Computed values

ordered Mg0.75Zn0.25O (space group No. 123), -3.6% uniaxial strain along [001], other dimensions held / vdW-DF-cx / elastic strain energy 12.83 meV per atom / uniaxial stress (tension positive) -12.83 GPa
O3-NaO2Rh (space group No. 166), +3% biaxial strain in the (0001) plane / DFT (PBEsol) / strain component in the direction normal to (0001) -2.564 %
GaInO3 (space group No. 148) / DFT (PBEsol) / computed minimum direct band gap 1.593 eV; vs measured: GaInO3 (β-Ga2O3 type, C2/m): band gap = 3.3 eV (approximate)
tellurium-I, +1.2% biaxial strain in the (0001) plane / PBE+D3(BJ) / unit-cell parameter a 4.367 Å / c 5.912 Å / crystallographic density D_x 6.510 g/cc / average distance from each atom to its closest neighbor 2.910 Å / min. Te–1NN distance 2.910 Å / maximum distance from Te to its first-shell neighbors 2.910 Å; vs measured: unstrained Te (hexagonal, P3121): a = 4.457, c = 5.927 Å; unstrained Te (hexagonal-rhombohedral, P3121): density = 6.24 g/cm³ (293 K)
Zr5CO4 (space group R-3m), at 6 GPa / DFT (PBEsol) / density of states N(E) averaged over approximately E_F ± 0.2 eV 0.355 states/eV per atom
Ge2O7SnZn (space group No. 5) / vdW-DF-C09 (remark: without LO-TO splitting) / highest optical phonon frequency at Γ 897 1/cm
SnSi4C5 (space group P3m1), +1.5% uniaxial strain along [11-20] / HSE06@PBE / computed minimum direct band gap 3.513 eV
CdZn3S3Se (space group Pm), +1% biaxial strain in the (001) plane / HSE06@PBE / computed minimum direct band gap 2.673 eV
ordered Ba0.5Sr0.5TaO3 (space group No. 38) / SevenNet-0 (machine-learned potential) / enthalpy of formation -2.7 eV/atom
hcp elemental lithium / DFT (PBE) / density of states N(E) averaged over approximately E_F ± 0.2 eV 0.489 states/eV per atom / average Fermi velocity 7.891 10⁵ m/s
Li4Au3Cu3Ge2 (space group Cm), +3.6% biaxial strain in the (010) plane, other dimensions held / DFT (PBE) / average distance from each atom to its closest neighbor 2.699 Å / min. Ge–1NN distance 2.529 Å / maximum distance from Ge to its first-shell neighbors 2.688 Å
CdO2Sn (space group No. 99), on the lattice of SnZnO2 / HSE06@PBE / computed band gap E_g 1.0 eV
AlGaO3 (space group No. 160), -2% biaxial strain in the (0001) plane / DFT (PBEsol) / direction-averaged hole mass m_h (harmonic mean) 0.827 mₑ / elastic strain energy 13.70 meV per atom / mean in-plane normal stress in the tension-positive convention -11.35 GPa
CaCu5-type Cu5La / PET-OMAD-S (machine-learned potential) / average volume per atom 15 Å^3/atom
HfZr2CN2 (space group Imm2), +1.8% shear strain between [001] and [100] / DFT (PBE) / average distance from each atom to its closest neighbor 2.278 Å / min. Hf–1NN distance 2.259 Å / maximum distance from Hf to its first-shell neighbors 2.332 Å
CMo2N2Nb (space group No. 156), on the lattice of Ta2NbCN2 / DFT (PBE) / ρ × λ parallel to the c axis 24.55 10⁻¹⁶ Ω m²
InN4Sc2Y (space group No. 119), +2% biaxial strain in the (001) plane / DFT (PBE) / unit-cell parameter a 4.772 Å / c 9.213 Å / crystallographic density D_x 5.534 g/cc / average distance from each atom to its closest neighbor 2.257 Å / min. N–1NN distance 2.206 Å / maximum distance from N to its first-shell neighbors 2.400 Å
CuAl (space group Pm-3m) / DFT (PBE) / average volume per atom 13 Å^3/atom; vs measured: CuAl (C2/m): volume = 14.03 Å³/atom (diffraction)
La2MnO6V (space group No. 225) / DFT (PBE) (remark: not the ground state) / crystallographic density D_x 6.616 g/cc / average distance from each atom to its closest neighbor 2.103 Å / unit-cell parameter a 7.838 Å / mean bond length between the V site and its 6 nearest neighbours 1.927 Å
Mo2P4TaW (space group No. 25), +0.8% biaxial strain in the (001) plane / DFT (r2SCAN) / maximum distance from Mo to its first-shell neighbors 2.489 Å / strain component in the direction normal to (001) -0.625 %
Co3Fe4Pt (space group No. 229) / PET-OMat-S (machine-learned potential) / VRH shear modulus G 43.74 GPa / E_Hill 120.4 GPa / elastic constant C11 170.3 GPa / elastic constant C12 157.6 GPa / elastic constant C44 117.1 GPa
Br10ClIRb12 (space group No. 12), at 3 GPa / AM05 / effective mass of electrons 0.31 mₑ
As2BIn4P3 (space group No. 160) / DFT (PBEsol) / crystallographic density D_x 4.987 g/cc / average distance from each atom to its closest neighbor 2.415 Å / unit-cell parameter a 4.046 Å / c 50.22 Å / mean bond length between the B site and its 4 nearest neighbours 2.311 Å
B8FeMn (space group No. 10) / DFT (PBEsol) (remark: doubtful) / density of states N(E) averaged over approximately E_F ± 0.2 eV 0.195 states/eV per atom / degree of spin polarisation around E_F -9.91 %